Within DFT-PBEsol, HfTi2VO8 [#65] (remark: doubtful) is found to have a spin polarisation near the Fermi level of 90.36 %.
Within DFT-r2SCAN, ScHfCu2 [#123] is found to have a density of states within about 0.2 eV of the Fermi level of 0.948 states/eV per atom.
Within DFT-PBE, a two-dimensional (2D) nanosheet of WMoTe4 [#12] (3 layers thick) is found to have an electron affinity of 3.8 eV.
Within optB88-vdW, Ti2NbRu3 [#65] (remark: doubtful: it includes the strain energy of another functional's geometry) is found to have a formation energy of -0.6 eV per atom.
Within DFT-r2SCAN, a neutral O vacancy (site 2 of 4) in Ti2GeSiO8 [#5] (supercell of 24 atoms) is found to have a mean outward shift of the defect site's first shell of neighbours of -0.309 Å and a largest shift of a host atom of 0.566 Å.
A sheet of 1T-TaS2 [P-3m1] (1 layer) was studied in DFT (LDA), where its cleavage energy equals 0.3 J/m².
Within DFT-PBEsol, a thin film exposing the (001) face of nickel monosilicide (NiSi) (thickness ~9 Å, Ru replacing the outermost Ni atoms) is found to have a mean distance to the nearest neighbour of 2.332 Å, a height between the outermost atoms of 7.660 Å and a distance from a replaced site to the nearest atom of the rest of the film of 2.351 Å.
Within DFT (LDA), a neutral Cl vacancy in Zn2NCl [P3m1] (under +2% of biaxial strain in the (0001) plane (on the ordered crystal's own axes), 36-atom cell, from the pure elements) (remark: doubtful: it includes the strain energy of another functional's geometry) is found to have a formation energy of 3.3 eV.
Li6Sb2Se3S3 [P1] was studied in PET-OMat-S (machine-learned potential), where its shear modulus (Hill average) equals 17.13 GPa, its Young's modulus (Hill average) equals 40.17 GPa, its highest zone-centre vibration of the computed cell equals 354.8 cm⁻¹, its energy of mixing from Li3SbS3 and Li3SbSe3 in the R-3 structure equals 4.261 meV/atom, its Poisson's ratio (Hill average) equals 0.172 and its longitudinal speed of sound in a polycrystal equals 3.614 km/s.
Within DFT-PBEsol, a Mn2RuPtP2(100) slab [#31] (5.4 Å thick layer) is found to have a work function of 4.7 eV.
A C dopant on a N site (site 6 of 8) in GeSi5N8 [#6] (substitution level 1/16) was studied in DFT-r2SCAN, where its net spin moment of the cell equals 1 μB and its largest spin moment on one atom equals 0.385 μB.
Mo2S2SeTe [#8] was studied in PET-OMat-S+D3(BJ) (machine-learned potential), where its formation energy equals -0.7 eV per atom.
The (100) face of copper metavanadate (CuV2O6) [#2] (3.5 Å thick layer) was studied in MACE-MPA-0 (machine-learned potential), where its surface energy equals 0.3 J/m².
Experimentally, Ga3Te2Se (alloy, C2/m) has a band gap of 1.78 eV (nanostructure, room-temperature photoluminescence). Ga3Te2Se [#8] was studied in HSE06@PBE, where its computed band gap equals 1.3 eV.
Within DFT-r2SCAN, a PdTeSe(11-20) slab [#156] (9.8 Å thick layer) is found to have a density of states within about 0.2 eV of the Fermi level of 0.252 states/eV per atom.
A neutral C vacancy (site 1 of 5) in SnSi4C5 [Cm] (30-atom cell, from the pure elements) was studied in SevenNet-l3i5 (machine-learned potential), where its formation energy equals 3.0 eV.
Ta2VSi6 [C222] was studied in DFT-PBE, where its lattice constant a equals 4.717 Å, its lattice constant b equals 8.275 Å, its lattice constant c equals 6.531 Å, its density equals 7.574 g/cm³, its mean distance to the nearest neighbour equals 2.537 Å and its shortest distance between two atoms equals 2.516 Å.
A neutral N vacancy (next to 2 In and 4 Y) in YScIn2N4 [#123] (supercell of 32 atoms) was studied in DFT (LDA) (remark: doubtful), where its density of states within about 0.4 eV of the Fermi level equals 0.093 states/eV per atom.
When ZnS (zincblende, F-43m) is measured, the electron affinity is 3.9 eV. a hexagonal zinc sulphide(10-10) slab (9.8 Å thick layer) was studied in DFT (LDA), where its electron affinity equals 3.7 eV.
When Sc2O3 (Ia-3) is measured, the density is 3.864 g/cm³ (powder, given as specific gravity). scandia (Sc2O3) [#167] was studied in DFT-PBE, where its lattice constant a equals 5.356 Å, its lattice constant c equals 14.31 Å, its density equals 3.865 g/cm³, its mean distance to the nearest neighbour equals 2.072 Å and its shortest distance between two atoms equals 2.072 Å.
Within DFT-PBE, CoNi2Si6 [P-3m1] is found to have a volume of 13 Å³ per atom.
Within DFT (LDA), a neutral Sb antisite on the Mg site (next to 2 Ag and 10 Mg) in Mg14AgSb [#187] (32-site supercell, all Δμ = 0 relative to the elemental phases) (remark: doubtful: it includes the strain energy of another functional's geometry) is found to have a formation energy of -0.4 eV.
a zinc-blende cadmium sulphide(110) slab [#216] (8.4 Å thick layer) was studied in DFT-PBE, where its surface energy equals 0.3 J/m².
Within HSEsol, a two-dimensional (2D) nanosheet of β-zirconium nitride chloride (2 layers thick) is found to have an ionization potential of 7.3 eV.